First-principles data

Crystal  Symmetry  System  Theory  Remark  Cell volume per atom [Å3/atom]  measured
hcp Pt  P63/mmc  -  GFN1-xTB (tight binding)  doubtful: it relaxed to a cell whose proportions differ from the given one's by over 8%  17.7  Pt (Fm-3m): volume 15.09 Å³/atom (diffraction)
Ga4Al4P5As3  Pmm2  -  DFT (PBEsol)  -  21.2  -
Ti3Co2Ga3  P-62m  -  DFT (PBEsol)  -  13.9  -
HgZnSn2Sb4  Fmm2  -  DFT (PBEsol)  -  32.6  -
HfZrTaS6  R3  -  optB88-vdW  -  21.6  -
Zr6RuC  P-1  -  r2SCAN meta-GGA  -  19.8  -
C5H6O2  P21/c  at 4.5 GPa  BEEF-vdW  -  7.7  C5H6O2 (P21/c) at ambient pressure: volume 9.14 Å³/atom (163 K, diffraction)
SiSn  P63mc  ε_biax = +2% in the (0001) plane  WC  -  28.2  -